First-principles data

monoclinic TlHgSeS (C2, no. 5) | DD-RSH-CAM with spin-orbit coupling | calculated difference between the lowest direct and fundamental band gaps (E_dir − E_g) in DD-RSH-CAM: 0.67 eV
orthorhombic BaNi3O6 (Cmcm, no. 63) | r2SCAN+U | density: 5.22 g/cm³ | E_hull (compound itself excluded from the hull): 30 meV/atom
trigonal Zr3O5(SO4) (P-3, no. 147) | r2SCAN+rVV10 | volume per atom: 13.5 Å³ per atom [measured: volume 13.59 Å³/atom (diffraction)]
monoclinic KRhF4 (C2/c, no. 15) | r²SCAN | volume per atom: 14.2 Å³ per atom
triclinic MnSb2F12 (P-1, no. 2) | r2SCAN+rVV10 | total magnetic moment per atom: 0.00 μB/atom
rhombohedral Hg2S2O6 (R-3, no. 148) | r²SCAN | density: 4.88 g/cm³ | E_hull (compound itself excluded from the hull): 65 meV/atom | cohesive energy (E_coh): 3.37 eV per atom
tetragonal Li2MnI4 (I-42m, no. 121) | HSE06 | band gap narrowing due to parallel spin alignment (HSE06): 0.23 eV | FM-state bandgap (HSE06): 4.28 eV
monoclinic CsTlHfO3 (P21/m, no. 11) | HSE06 | enthalpy of formation: -2.26 eV per atom
cubic CuFeF6 (Pn-3, no. 201) | r2SCAN+U | calculated E_gap: 1.72 eV
monoclinic AgAuP2O6 (Cm, no. 8) | PBE | total magnetic moment per atom: 0.00 μB/atom
tetragonal K2BeSnTe4 (I-42m, no. 121), start: r²SCAN | G0W0@r2SCAN | smallest direct quasiparticle gap from G0W0 on top of r2SCAN: 2.13 eV | E_g,dir − E_g (G0W0 on r2SCAN): 0.26 eV
tetragonal calcium borohydride (P-4n2, no. 118) | HSE06 | volume per atom: 11.4 Å³ per atom
hexagonal rubidium peroxide (P63/mmc, no. 194), ISPIN = 1 | r²SCAN | enthalpy of formation: -1.06 eV per atom [measured: Rb2O2 (Immm): formation enthalpy -472 kJ/mol (298 K)]
tetragonal Na3Mn3SbP2 (P4/nmm, no. 129) | r2SCAN+rVV10 | enthalpy of formation: -0.61 eV per atom
tetragonal La3Ti2N6 (I4/mmm, no. 139) | PBE | bulk modulus B: 153 GPa
monoclinic tungsten tetrachloride (P21/c, no. 14) | r2SCAN+rVV10 | total magnetic moment per atom: 0.00 μB/atom
BeGa2Te4 (I-4) | r2SCAN+rVV10 | enthalpy of formation: -0.41 eV per atom
monoclinic NaLi2MgAlS4 (Cc, no. 9) | r2SCANh | enthalpy of formation: -1.49 eV per atom
Ruddlesden–Popper Sr3Co2O5Cl2 | r2SCAN+rVV10 | total magnetic moment per atom: 0.00 μB/atom
monoclinic SrCo(TeO3)2 (P21/c, no. 14) | r2SCAN+U | total magnetic moment per atom: 0.00 μB/atom
orthorhombic SrCuScTe3 (Cmcm, no. 63) | r²SCAN | volume per atom: 28.1 Å³ per atom
BaO (Cmcm) | r2SCANh | total magnetic moment per atom: 0.00 μB/atom
Ti2Nb7V (P4mm) | PBE | bulk modulus B: 153 GPa
monoclinic Pb2Be(BO3)2 (C2, no. 5) | r2SCAN+rVV10 | enthalpy of formation: -2.20 eV per atom
tetragonal RbNaLi2O2 (P4/nmm, no. 129) | r²SCAN | enthalpy of formation: -1.52 eV per atom
tetragonal copper thiophosphate (I-42m, no. 121) | HSE06 | volume per atom: 17.6 Å³ per atom [measured: Cu3PS4 (Pmn21): volume 17.52 Å³/atom (diffraction)]
cubic Rb2SiH6 (Fm-3m, no. 225) | G0W0@r2SCAN, before the exciton | calculated G₀W₀ quasiparticle gap (excitonic effects neglected): 4.85 eV
hexagonal ReOs3B (P63mc, no. 186) | r²SCAN | volume per atom: 12.7 Å³ per atom
tetragonal Ba5GaBi2 (I4/mcm, no. 140) | r²SCAN | calculated E_gap: 0.00 eV
CuMnO3 (P-1) | HSE06 | E_g^HSE06: 2.32 eV
ThAu2Si2 (I4/mmm) | PBE | volume per atom: 19.4 Å³ per atom
herzenbergite (tin(II) sulfide) | HSE06 | calculated direct band gap: 1.32 eV [measured: smallest direct gap 1.3 eV (orthorhombic, approximate)]